[DFT (r2SCAN)] n = 3 Ruddlesden–Popper Sr4Ti3O10, at 9 GPa: a-axis lattice constant = 3.848 Å, unit-cell parameter c = 27.73 Å, crystallographic density Dx = 5.292 g/cc, ⟨dNN⟩ = 2.076 Å, distance from strontium to the closest atom in its first coordination shell = 2.410 Å, longest Sr–X distance (X = first-shell neighbor) = 2.737 Å; vs experimental value: Sr4Ti3O10 (Ruddlesden-Popper, I4/mmm) at ambient pressure: a = 3.9, c = 28.1 Å
[r2SCAN+D3(BJ)] Ti2Sn3S6Se4 [P3m1, trigonal]: a-axis lattice constant = 3.630 Å, unit-cell parameter c = 29.89 Å, crystallographic density Dx = 4.673 g/cc, ⟨dNN⟩ = 2.548 Å
[DFT (r2SCAN)] FePt4PdSb [P4/mmm, tetragonal]: a-axis lattice constant = 3.951 Å, unit-cell parameter c = 7.451 Å, crystallographic density Dx = 15.20 g/cc, ⟨dNN⟩ = 2.709 Å
[DFT (r2SCAN)] PdCu2Al3 [P4/mmm, tetragonal]: a-axis lattice constant = 3.050 Å, unit-cell parameter c = 8.617 Å, crystallographic density Dx = 6.515 g/cc, ⟨dNN⟩ = 2.582 Å, distance from aluminum to the closest atom in its first coordination shell = 2.563 Å, longest Al–X distance (X = first-shell neighbor) = 3.050 Å
[DFT (r2SCAN)] InGa6P3As4 [R3m, rhombohedral]: a-axis lattice constant = 3.986 Å, unit-cell parameter c = 68.43 Å, crystallographic density Dx = 4.897 g/cc, ⟨dNN⟩ = 2.410 Å, distance from phosphorus to the closest atom in its first coordination shell = 2.350 Å, longest P–X distance (X = first-shell neighbor) = 2.494 Å
[HSE06+D3] CO [Pnma]: a-axis lattice constant = 7.525 Å, cell parameter along the b axis = 5.853 Å, unit-cell parameter c = 3.989 Å, crystallographic density Dx = 1.059 g/cc, ⟨dNN⟩ = 1.131 Å; vs experimental value: CO (solid): density = 1030 kg/m³ (solid cryogen)
[DFT (r2SCAN)] ordered Sn0.2Si0.8C [Cm, monoclinic]: a-axis lattice constant = 10.53 Å, cell parameter along the b axis = 3.168 Å, unit-cell parameter c = 7.787 Å, crystallographic density Dx = 4.274 g/cc, ⟨dNN⟩ = 1.904 Å, lattice angle β of the conventional cell = 119.4 degrees
[hybrid DFT (HSE06)] brownmillerite Sr2In2O5: a-axis lattice constant = 15.85 Å, cell parameter along the b axis = 6.073 Å, unit-cell parameter c = 5.846 Å, crystallographic density Dx = 5.723 g/cc, ⟨dNN⟩ = 2.163 Å, distance from indium to the closest atom in its first coordination shell = 2.023 Å; vs experimental value: a = 15.84, b = 6.049, c = 5.81 Å (diffraction, on the paper's own axes)
[hybrid DFT (HSE06)] PbCdF4 [P4/mmm, tetragonal], at 5 GPa: a-axis lattice constant = 3.913 Å, unit-cell parameter c = 5.694 Å, crystallographic density Dx = 7.537 g/cc, ⟨dNN⟩ = 2.376 Å, distance from fluorine to the closest atom in its first coordination shell = 2.354 Å, longest F–X distance (X = first-shell neighbor) = 2.767 Å
[r2SCAN+D3(BJ)] ordered Hf0.8Ti0.2SSe [P3m1, trigonal], biaxially strained by +2% in the (0001) plane: a-axis lattice constant = 3.727 Å, unit-cell parameter c = 29.77 Å, crystallographic density Dx = 6.108 g/cc, ⟨dNN⟩ = 2.585 Å, distance from selenium to the closest atom in its first coordination shell = 2.620 Å, longest Se–X distance (X = first-shell neighbor) = 2.675 Å
[hybrid DFT (HSE06)] Ir2BiAsS2 [P21]: a-axis lattice constant = 5.969 Å, cell parameter along the b axis = 5.970 Å, unit-cell parameter c = 5.999 Å, crystallographic density Dx = 11.39 g/cc, ⟨dNN⟩ = 2.403 Å, lattice angle β of the conventional cell = 91.83 degrees
[DFT (PBEsol)] ordered Ba0.5Sr0.5O2 [C2/m, monoclinic], at 8 GPa: a-axis lattice constant = 6.488 Å, cell parameter along the b axis = 5.055 Å, unit-cell parameter c = 5.054 Å, crystallographic density Dx = 5.789 g/cc, ⟨dNN⟩ = 1.818 Å, distance from barium to the closest atom in its first coordination shell = 2.510 Å